{"formula": "Sn5SeTe4", "sg": "C2/m", "xc": "DFT (r2SCAN)", "enthalpy of formation [eV atom⁻¹]": -0.29}
{"formula": "MgPb2S2Se", "sg": "I4/mmm, no. 139", "xc": "WC", "remark": "doubtful: it includes the strain energy of another functional's geometry", "enthalpy of formation [eV atom⁻¹]": -0.78}
{"formula": "Al4N2PAs", "sg": "Cm, no. 8", "xc": "PET-OMat-S (machine-learned potential)", "enthalpy of formation [eV atom⁻¹]": -0.61}
{"formula": "MgHgSe2", "sg": "Pmn21", "xc": "DFT-PBEsol", "enthalpy of formation [eV atom⁻¹]": -0.70}
{"formula": "Na4BaBi2", "sg": "R-3m, no. 166", "xc": "DFT-PBEsol", "enthalpy of formation [eV atom⁻¹]": -0.55}
{"formula": "CaAg2", "sg": "Imma, no. 74", "xc": "OFR2", "remark": "doubtful: it includes the strain energy of another functional's geometry", "enthalpy of formation [eV atom⁻¹]": -0.26, "measured": "formation enthalpy = -72 kJ/mol (by solution calorimetry)"}
{"formula": "MnCuF6", "sg": "R-3, no. 148", "xc": "r2SCAN+rVV10", "remark": "not the ground state; doubtful: it includes the strain energy of another functional's geometry", "enthalpy of formation [eV atom⁻¹]": -2.38}
{"formula": "Fr2S3", "sg": "Cmc21", "xc": "r2SCAN+D3(BJ)-ATM+SOC", "enthalpy of formation [eV atom⁻¹]": -1.02}
{"formula": "KBiF4", "sg": "I41/amd, no. 141", "xc": "hybrid DFT (HSE06)", "enthalpy of formation [eV atom⁻¹]": -2.62}
{"formula": "SrYScTe4", "sg": "P2/m, no. 10", "xc": "DFT-PBEsol", "enthalpy of formation [eV atom⁻¹]": -1.42}
{"formula": "Au6Sb3Te2Se", "sg": "Cm, no. 8", "xc": "DFT (LDA)", "remark": "doubtful: it includes the strain energy of another functional's geometry", "enthalpy of formation [eV atom⁻¹]": -0.05}
{"formula": "WRu2Si", "sg": "P4/mmm", "xc": "DFT (r2SCAN)", "enthalpy of formation [eV atom⁻¹]": -0.37}
{"formula": "MgCu2SnSSe3", "sg": "Cm, no. 8", "xc": "DFT (r2SCAN)", "enthalpy of formation [eV atom⁻¹]": -0.65}
{"formula": "Zn2GeSe4", "sg": "I-42m", "xc": "DFT (r2SCAN)", "enthalpy of formation [eV atom⁻¹]": -0.61}
{"formula": "ZnNiH3", "sg": "Pm-3m, no. 221", "xc": "PET-OMat-S (machine-learned potential)", "enthalpy of formation [eV atom⁻¹]": 0.19}
{"formula": "Al2CO", "sg": "R-3m, no. 166", "xc": "DFT (r2SCAN)", "enthalpy of formation [eV atom⁻¹]": -1.45}
{"formula": "Ti2InZn", "sg": "P4/mmm, no. 123", "xc": "WC", "enthalpy of formation [eV atom⁻¹]": -0.19}
{"formula": "Ti3SO5", "sg": "P31m, no. 157", "xc": "r2SCAN+D3(BJ)", "enthalpy of formation [eV atom⁻¹]": -2.89}
{"formula": "Sc2NiAg", "sg": "Fm-3m, no. 225", "xc": "DFT-PBEsol", "enthalpy of formation [eV atom⁻¹]": -0.35}
{"formula": "RbScO2", "sg": "P4/nmm, no. 129", "xc": "DFT (LDA)", "enthalpy of formation [eV atom⁻¹]": -3.01}
{"formula": "CsKLiSb", "sg": "R3m", "xc": "DFT-PBEsol", "enthalpy of formation [eV atom⁻¹]": -0.43}
{"formula": "BaCa2S3", "sg": "Immm, no. 71", "xc": "DFT (r2SCAN)", "enthalpy of formation [eV atom⁻¹]": -2.40}
{"formula": "Na5LiO6", "sg": "Cm, no. 8", "xc": "r2SCAN+D3(BJ)", "remark": "doubtful: it includes the strain energy of another functional's geometry", "enthalpy of formation [eV atom⁻¹]": -1.25}
{"formula": "SrGaTaO5", "sg": "C2/c, no. 15", "xc": "DFT (r2SCAN)", "enthalpy of formation [eV atom⁻¹]": -2.95}
{"formula": "CaYAgTe3", "sg": "Cmcm, no. 63", "xc": "DFT (r2SCAN)", "enthalpy of formation [eV atom⁻¹]": -1.35}
{"formula": "Co2CrS4", "sg": "P-42m, no. 111", "xc": "hybrid DFT (HSE06)", "remark": "doubtful: it includes the strain energy of another functional's geometry", "enthalpy of formation [eV atom⁻¹]": -0.47}
{"formula": "Hg2MgSe2Te", "sg": "Immm, no. 71", "xc": "DFT (r2SCAN)", "enthalpy of formation [eV atom⁻¹]": -0.44}
{"formula": "Ge3Si2C", "sg": "P3m1, no. 156", "xc": "DFT-PBEsol", "enthalpy of formation [eV atom⁻¹]": 0.34}
{"formula": "BaAgCu", "sg": "P-6m2, no. 187", "xc": "DFT (r2SCAN)", "enthalpy of formation [eV atom⁻¹]": -0.12}
{"formula": "W3Ti", "sg": "Pm-3n, no. 223", "xc": "PET-OMAD-S (machine-learned potential)", "enthalpy of formation [eV atom⁻¹]": 0.04}
{"formula": "La2PtAu", "sg": "Amm2, no. 38", "xc": "DFT (r2SCAN)", "enthalpy of formation [eV atom⁻¹]": -1.08}
{"formula": "stannite-type Cu2ZnSiTe4", "xc": "DFT-PBEsol", "enthalpy of formation [eV atom⁻¹]": -0.14}